Calculated properties

TaNb2W3C5 in Cm, No. 8, (010)-plane biaxial strain: +1% by MACE-MPA-0 (machine-learned potential) -> mean atomic volume 12.0 Å3/atom
CdZn3Te4 in Cm, No. 8 by DFT (PBEsol) -> mean atomic volume 29.4 Å3/atom
cubic diamond (carbon) by DFT (PBE) -> mean atomic volume 5.7 Å3/atom [expt.: volume = 5.67 Å³/atom (293 K, diffraction)]
CrVCl6 in R3, No. 146 by rev-vdW-DF2 -> mean atomic volume 21.8 Å3/atom